First-principles data

intermetallic Mg3HfNi8Ga4 (P-6m2, No. 187) by r²SCAN, Reuss's bound at 300 K => bulk modulus (Reuss bound) at 300 K calculated with r²SCAN 99.4 GPa
Ca5Ga6O14 (Cmc21) by r²SCAN, Reuss's bound at 300 K => bulk modulus (Reuss bound) at 300 K calculated with r²SCAN 102.5 GPa
gadolinium scandium oxide (Gd3ScO6) (Cmc2_1, No. 36) by r²SCAN, Reuss's bound at 300 K => bulk modulus (Reuss bound) at 300 K calculated with r²SCAN 135.2 GPa
platinum hafnium oxide (Pt2HfO6) (Pmn2_1, No. 31) by r²SCAN, Reuss's bound at 300 K => bulk modulus (Reuss bound) at 300 K calculated with r²SCAN 221.5 GPa
bismuth oxide (Bi2O3) (Fd-3m, No. 227) by r²SCAN+rVV10, Reuss's bound at 300 K => bulk modulus (Reuss bound) at 300 K calculated with r²SCAN 36.5 GPa; vs expt.: Bi2O3 (alpha, monoclinic, P21/c): bulk modulus = 85.4 GPa (powder, 300 K, high-pressure synchrotron XRD)
lanthanum scandium selenide (LaScSe3) (Pnma, No. 62) by r²SCAN, Reuss's bound at 300 K => bulk modulus (Reuss bound) at 300 K calculated with r²SCAN 62.0 GPa
Na5Nd4Ge4O16F (I-4, No. 82) by r²SCAN, Reuss's bound at 300 K => bulk modulus (Reuss bound) at 300 K calculated with r²SCAN 87.5 GPa
lithium beryllium oxide (Li6BeO4) (P4_2/nmc, No. 137) by r²SCAN, Reuss's bound at 300 K => bulk modulus (Reuss bound) at 300 K calculated with r²SCAN 93.2 GPa
intermetallic Sc3Ni2Os4 (C2/m, No. 12) by r²SCAN, Reuss's bound at 300 K => bulk modulus (Reuss bound) at 300 K calculated with r²SCAN 205.9 GPa
Sc3Se2S2 (C2/m, No. 12) by r²SCAN, Reuss's bound at 300 K => bulk modulus (Reuss bound) at 300 K calculated with r²SCAN 62.9 GPa
yttrium iridium oxide (Y6IrO12) (R-3, No. 148) by r²SCAN, Reuss's bound at 300 K => bulk modulus (Reuss bound) at 300 K calculated with r²SCAN 149.2 GPa
L12 FeNi3 (Pm-3m) by r²SCAN, Reuss's bound at 300 K => bulk modulus (Reuss bound) at 300 K calculated with r²SCAN 202.3 GPa